Simulation summary

Within r2SCAN, NiP2 (space group Pnnm) is found to have a density of 4.883 g/cm³, a mean distance to the nearest neighbour of 2.201 Å, a lattice constant a of 4.364 Å, a lattice constant b of 5.444 Å, a lattice constant c of 3.454 Å and a mean distance from the P site to its 4 nearest neighbours of 2.239 Å. As measured, NiP2 (C2/c) has a density of 4.62 g/cm³.

Ca<sub>2</sub>Sn<sub>3</sub>O<sub>8</sub> (space group C2/m) (external pressure of 15 GPa) was studied in r2SCAN, where its volume equals 12.5 Å³ per atom.

TiRhPdAg (space group Pmmm) was studied in HSE12, where its volume equals 14.9 Å³ per atom.

Ga<sub>2</sub>Al<sub>5</sub>As<sub>4</sub>Sb<sub>3</sub> (space group R3m) was studied in PBEsol (remark: without LO-TO splitting), where its highest zone-center phonon equals 364 cm⁻¹.

Within PBEsol, Al5As4Sb (space group R3m) is found to have an electron effective mass of 0.32 electron masses.

K2Na2ZrS3Se (space group Cm) was studied in r2SCAN, where its mean distance from K to its 4 nearest neighbours equals 3.220 Å.

Within HSE06, Sc2ZrInO (scandium zirconium indium oxide) (space group P4/mmm) is found to have a volume of 17.6 Å³ per atom.

Within PET-OMAD-S (machine-learned potential), In<sub>2</sub>Ga<sub>2</sub>N<sub>3</sub>As (space group Pmm2) (biaxially strained by +1.2% in the (010) plane) is found to have a volume of 16.0 Å³ per atom.

NaHTe (space group P2<sub>1</sub>/m) was studied in optB88-vdW, where its lowest optical phonon at the zone centre (negative if imaginary) equals -116.3 cm⁻¹.

MnCu<sub>2</sub>SnTe<sub>3</sub>Se (space group Cm) (in the MgCu<sub>2</sub>SnTe<sub>3</sub>Se lattice) was studied in HSEsol (remark: doubtful), where its theoretical band gap equals 0.60 eV.

TiCo<sub>4</sub>Ga (space group F-43m) was studied in SevenNet-0 (machine-learned potential), where its bulk modulus equals 163 GPa.

Within AM05, NaLiCl<sub>2</sub> (space group Amm2) (remark: doubtful: it includes the strain energy of another functional's geometry) is found to have an energy of mixing from LiCl and NaCl in the P63/mmc structure of 41.72 meV/atom.

Zn<sub>2</sub>GeSiN<sub>4</sub> (space group I-4) was studied in PBEsol, where its lowest optical phonon at the zone centre (negative if imaginary) equals 172.4 cm⁻¹, its mean electronic relative permittivity equals 5.592, its long-wavelength refractive index (mean over directions) equals 2.365 and its birefringence (extraordinary less ordinary index) equals -0.006.

Mn3Ni (space group Pm-3m) was studied in GAM (remark: doubtful), where its Poisson's ratio (Hill average) equals 0.244, its longitudinal speed of sound in a polycrystal equals 7.170 km/s, its transverse speed of sound in a polycrystal equals 4.172 km/s and its elastic Debye temperature equals 628.4 K.

Within HSE06, TaNbTe2 (space group P-62m) is found to have a density of states within about 0.4 eV of the Fermi level of 0.549 states/eV per atom, a shear modulus (Hill average) of 75.56 GPa, a Young's modulus (Hill average) of 192.5 GPa, a highest zone-centre vibration of the computed cell of 243.3 cm⁻¹, an energy of mixing from NbTe and TaTe in the P-6m2 structure of -5.468 meV/atom and a Poisson's ratio (Hill average) of 0.274.

Within PBEsol, ScCuOS (space group P4/nmm) (external pressure of 5 GPa) is found to have a lowest optical phonon at the zone centre (negative if imaginary) of 62.86 cm⁻¹, a mean electronic relative permittivity of 8.853, a long-wavelength refractive index (mean over directions) of 2.975 and a birefringence (extraordinary less ordinary index) of -0.165.

Within rVV10, Ti<sub>2</sub>Pt<sub>2</sub>S<sub>6</sub>TeSe (space group Cm) is found to have a formation energy of -0.84 eV per atom.

Within HSE06, SiGe<sub>5</sub>P<sub>8</sub> (space group Cc) (remark: doubtful: it includes the strain energy of another functional's geometry) is found to have an energy of mixing from Si3P4 and Ge3P4 in the P31c structure of 0.979 meV/atom.

Within rVV10, Zr2Sn2PtS10 (space group P-3m1) (remark: without LO-TO splitting) is found to have a highest zone-center phonon of 340 cm⁻¹.

AgHg<sub>2</sub>InTeSe<sub>3</sub> (space group Cm) was studied in HSE06, where its volume equals 30.3 Å³ per atom.

Within HSE06+D3(BJ), TiTeSe<sub>4</sub> (space group C2/m) is found to have a theoretical band gap of 0.16 eV.

KHBr<sub>2</sub> (space group R-3m) ([1-100] axis strained by -3.6%, remaining dimensions unchanged) was studied in r2SCAN (remark: without LO-TO splitting), where its highest zone-center phonon equals 876 cm⁻¹.

Ga2S2Te (space group I41md) (+0.75% biaxial strain in the (110) plane) was studied in r2SCAN (remark: without LO-TO splitting), where its highest zone-center phonon equals 381 cm⁻¹.

Within SCAN, Sr<sub>2</sub>LaFeO<sub>6</sub> (space group Fm-3m) (in the Ba<sub>2</sub>LaFeO<sub>6</sub> lattice) is found to have a magnetic moment of 0.30 μB per atom.

NbPtCu<sub>4</sub> (space group F-43m) (biaxially strained by +0.8% in the (110) plane) was studied in r2SCAN, where its density equals 11.57 g/cm³, its mean distance to the nearest neighbour equals 2.519 Å, its shortest distance from Pt to its first shell of neighbours equals 2.793 Å, its longest distance from Pt to its first shell of neighbours equals 2.954 Å and its strain normal to the (110) plane equals -0.682 %.

Within LDA, HfCr<sub>5</sub>Ga<sub>2</sub> (space group P-4m2) is found to have a volume of 12.6 Å³ per atom.

In2GaAlSb3As (space group P1) (+2% biaxial strain in the (001) plane) was studied in r2SCAN, where its lowest optical phonon at the zone centre (negative if imaginary) equals 53.49 cm⁻¹.

MoCu<sub>2</sub> (space group R-3m) was studied in PBEsol, where its density of states within about 0.2 eV of the Fermi level equals 0.634 states/eV per atom, its mean Fermi velocity equals 5.861 10⁵ m/s, its Drude plasma energy (mean over directions) equals 7.480 eV, its Drude plasma energy (in the basal plane) equals 7.708 eV, its Drude plasma energy (along c) equals 7.001 eV and its resistivity times mean free path, ρλ (mean over directions) equals 6.413 10⁻¹⁶ Ω m².

Mn<sub>2</sub>AlB<sub>2</sub> MAB phase (+3% (001) biaxial strain, out-of-plane dimension fixed) was studied in LDA, where its density of states within about 0.2 eV of the Fermi level equals 0.656 states/eV per atom, its spin polarisation near the Fermi level equals 14.44 % and its largest spin moment on one atom equals 0.442 μB. In experiments on unstrained Mn2AlB2 (Cmmm), the ordered moment is 0.71 μB (for Mn, 1.6 K, neutron powder diffraction).

Within PBEsol, YZrNi<sub>4</sub>Ga<sub>2</sub> (space group P-6m2) is found to have a volume of 14.9 Å³ per atom.

Within B3LYP, SrAu<sub>6</sub>F<sub>8</sub> (space group R-3) is found to have a theoretical smallest direct gap of 1.231 eV.

Within PBEsol, LiYSeTe (space group P3m1) is found to have a static dielectric constant of 12.7.